First-principles data

## Ni2TlS2 (101) (I4/mmm, tetragonal), 10.7 Å thick
GGA-PBEsol results
computed band gap: 0.00 eV
experimental value: bulk Ni2TlS2 (ThCr2Si2-type tetragonal, I4/mmm): band gap 0 eV (metallic, no gap)

## TiZr, (100) surface slab, ~8 Å thick ({11-20} of the parent hexagonal lattice), outermost Ti replaced by Nb
RPBE results
N(E) within ~0.2 eV of EF: 1.338 states/eV per atom

## Si2CGe (100) (Pmn2_1, orthorhombic), 8.4 Å thick
GGA-PBEsol results
surface energy: 1.19 J/m^2

## GeZrO4 (010) (Cmmm, orthorhombic), 10.0 Å thick
GGA-PBE results
IP: 6.97 eV

## Ni2Au3Al3 (P4mm), (110) surface, 9.2 Å film
r²SCAN results
WF: 4.71 eV

## Mo2SeTe3 (Pmn21)
vdW-DF-C09 results
CBM effective mass: 0.51 m0

## LiLa2FeO6 (R-3, rhombohedral), Mn substitutional on Fe (MnFe), substitution level 1/4
GGA-PBEsol results
net spin magnetic moment per cell: 11 Bohr magnetons
highest spin moment of any atom: 2.189 Bohr magnetons

## barium antimonate (P-31m, trigonal), neutral O vacancy defect (VO), 27-atom simulation cell, with respect to the elemental phases
GGA-PBEsol results
formation energy E_f: 3.72 eV